r²SCAN run on Mg3GeN in Pm-3m finished: lowest optical phonon frequency at Γ (imaginary shown as negative) = 166.2 1/cm
r²SCAN run on Nb8Ni3Ru in C2/m, #12 (remark: doubtful: the cell and its end members may not have kept one structure) finished: energy of mixing ΔE_mix (reference states: Nb2Ru and Nb2Ni, both in space group I4/mmm) = 43.48 meV atom⁻¹
GGA-PBEsol run on MgGa2SiN4 in I-42m, #121, at p = 3 GPa finished: V/N = 10.8 A^3/atom
N12 run on Nb2VWAl2 in C2/m, #12 finished: V/N = 15.8 A^3/atom
RPA@r2SCAN run on Ir3Ga2Al in P4/mmm finished: formation energy per atom = -0.62 eV/atom
r²SCAN run on TiO2-II, -1.5% (001) biaxial strain, out-of-plane dimension fixed finished: lowest optical phonon frequency at Γ (imaginary shown as negative) = 162.8 1/cm, mean electronic dielectric constant ε∞ = 6.695, n_avg (long-wavelength limit, mean over directions) = 2.587; vs lab value: unstrained TiO2 (P42/mnm): electronic permittivity 6.34 (average over crystal directions); unstrained TiO2 (phase not stated): refractive index 2.58
GGA-PBEsol run on Cu3Sn in Pm-3m, #221 finished: V/N = 13.8 A^3/atom; vs lab value: Cu3Sn (Cmcm): volume 14.28 Å³/atom (293 K, diffraction)
SevenNet-0 (machine-learned potential) run on InNbO3 in P4mm, #99 finished: V/N = 17.2 A^3/atom
r²SCAN run on La2Pd2PAsO2 in P4mm, #99 finished: elastic tensor component C33 = 107.3 GPa, elastic tensor component C44 = 37.86 GPa, polycrystalline Poisson's ratio ν (Hill average) = 0.304, vL (polycrystal) = 4.585 km/s, vt (polycrystal) = 2.431 km/s, Debye temperature derived from elastic moduli = 306.7 K
HSE run on CdBi4Sb4Se in R3m, #160, at the lattice parameters of CdIn4Sb4Se finished: D(E) averaged from about 0.2 eV below to about 0.2 eV above EF = 0.451 states/eV per atom
GGA-PBEsol run on SrGe2Br5Cl in Cm (remark: doubtful) finished: electron band mass = 0.66 mₑ
r2SCAN+SOC run on BaSr2ZrAl2O9 in P-3m1, #164, (0001)-plane biaxial strain: -1% finished: D(E) averaged from about 0.4 eV below to about 0.4 eV above EF = 0.615 states/eV per atom, total energy per atom referenced to zero strain = 2.412 meV atom⁻¹, direction-averaged in-plane stress σip (positive for tension) = -3.148 GPa
HSE run on PtPdNi2Si2 in P4mm, #99 finished: V/N = 12.5 A^3/atom
HSEsol run on ordered CaCuAs0.5Sb0.5 in Amm2, #38 finished: V/N = 21.2 A^3/atom
HSE run on LuHfZr2N in P4/mmm, #123 (remark: doubtful: it includes the strain energy of another functional's geometry) finished: formation energy per atom = -0.63 eV/atom
TM run on wakefieldite (YVO4), (001)-plane biaxial strain: -3% finished: V/N = 12.8 A^3/atom; vs lab value: unstrained YVO4 (I41/amd): volume 13.28 Å³/atom (diffraction)